Calculated properties

compound  space group  case  theory  remark  result  experiment
InGaAs2 (indium gallium arsenide)  P3m1, trigonal  As_In⁰ center (site 2 of 2), 32-atom cell, chemical potentials of the pure elements  DFT (PBE)  -  formation energy E_f 1.34 eV  -
2H-TaS2  -  -  r2SCAN+D3(BJ)  -  density of states within about 0.2 eV of the Fermi energy 0.759 states/eV per atom  -
MoGeSi  I4mm, tetragonal  Sn_Ge center, 1 of 9 replaced  DFT (PBE)  -  density of states within about 0.4 eV of the Fermi energy 0.199 states/eV per atom  -
BaB6 (barium boride)  R-3m, rhombohedral  Va_B⁰ center, +3% biaxial (111) strain, 28-atom supercell, Ba-rich conditions  SevenNet-l3i5 (machine-learned potential)  -  formation energy E_f 2.14 eV  -
hexagonal Laves phase CaMg2  -  La_Ca center, 1 of 12 replaced  DFT (PBEsol)  -  density of states within about 0.4 eV of the Fermi energy 0.703 states/eV per atom  -
TaNb2N3 (tantalum niobium nitride)  P-6m2, hexagonal  Va_Ta⁰ center, 24-atom cell, chemical potentials of the pure elements  PET-MAD-S 1.6 (machine-learned potential)  -  formation energy E_f 3.20 eV  -
TiNbN2 (titanium niobium nitride)  I41/amd, tetragonal  (001) surface plane, d_slab = 4.3 Å  optB88-vdW  doubtful: it includes the strain energy of another functional's geometry  γ_surf 1.61 J/m2  -
MoSeTe  P-3m1, trigonal  sheet, layer number N = 1  PBE+D3(BJ)  -  computed smallest direct gap 1.390 eV  -
Mg5In  P-62m  (10-10) surface, 9.6 Å film  DFT (PBEsol)  -  γ_surf 0.79 J/m2  -
MgZnO2 (magnesium zinc oxide)  P4/mmm, tetragonal  (110) surface plane, d_slab = 8.6 Å  DFT (PBEsol)  -  computed smallest direct gap 2.454 eV  MgZnO2 (alloy, P63mc): band gap 4.5 eV (film)
Hg4ZnSe5 (mercury zinc selenide)  R3m, rhombohedral  (11-20) surface plane, d_slab = 4.3 Å  RPBE  -  valence band maximum below the vacuum level 5.21 eV  -
L10 CoPt  P4/mmm  (101) surface, 10.9 Å film  WC  -  computed energy band gap 0.00 eV  bulk CoPt (phase not stated): band gap 0 eV (metallic, no gap)
ScCoSi (scandium cobalt silicide)  Pnma, orthorhombic  -  DFT-LDA  -  lattice parameter along the a axis 6.345 Å; b-axis lattice constant 3.930 Å; c lattice constant 6.634 Å; ρ 5.299 g cm⁻³; average nearest-neighbor distance 2.404 Å; minimum interatomic distance 2.282 Å  a = 6.401 Å (powder, Guinier X-ray diffraction, on the paper's own axes)
GaAl3Sb4 (gallium aluminum antimonide)  R3m, rhombohedral  (11-20) surface plane, d_slab = 11.0 Å  DFT-LDA  -  computed smallest direct gap 0.823 eV  -
VCoNiSi3 (vanadium cobalt nickel silicide)  R3m, rhombohedral  -  DFT (PBEsol)  without LO-TO splitting  highest Γ-point phonon frequency 384 cm⁻¹  -
rock-salt HfC  Fm-3m  (110) surface, 11.5 Å film  DFT (PBE)  -  average nearest-neighbor distance 2.263 Å; film thickness t from the outermost nuclear positions 9.762 Å; minimum interatomic distance 2.180 Å  -
sulvanite-type Cu3TaSe4  P-43m  -  r2SCAN meta-GGA  -  average volume per atom 22.7 Å³ per atom  -
SnPtSe4 (tin platinum selenide)  P-3m1, trigonal  Sb_Sn center, 1 of 4 replaced  r2SCAN meta-GGA  -  density of states within about 0.4 eV of the Fermi energy 0.225 states/eV per atom  -
tetragonal BiOI  P4/nmm, tetragonal  -  r2SCAN+D3(BJ)  -  lattice parameter along the a axis 3.994 Å; c lattice constant 9.249 Å; ρ 7.919 g cm⁻³; average nearest-neighbor distance 2.685 Å; average layer spacing d_avg 9.249 Å  a = 3.99, c = 9.14 Å (PbFCl type), density 7.922 g/cm³
ZrSSe  P-6m2, hexagonal  Va_Se⁰ center, 24-atom cell, chemical potentials of the pure elements  PET-MAD-S 1.6 (machine-learned potential)  doubtful: it includes the strain energy of another functional's geometry  formation energy E_f 2.18 eV  -
TiAsCl  P3m1, trigonal  S_Cl center, 25% S doping, -1% biaxial strain in the (0001) plane  PBE+D3(BJ)  -  lattice parameter along the a axis 3.422 Å; c lattice constant 5.846 Å; avg. dopant–NN distance (3 neighbors) 2.406 Å; volumetric strain based on volume per atom -1.608 %  -
Co3Al4  C2/m  (001) surface, 4.5 Å film  DFT (PBE)  -  work function Φ 3.88 eV  -
Mg4SiGe  P4/mmm, tetragonal  -  PET-MAD-S 1.6 (machine-learned potential)  -  compression modulus 58 GPa  -
Al  Fm-3m  -  DFT-LDA  -  lattice parameter along the a axis 3.983 Å; ρ 2.836 g cm⁻³; average nearest-neighbor distance 2.817 Å; minimum interatomic distance 2.817 Å  a = 4.05 Å, density 2.698 g/cm³ (fcc, 298 K)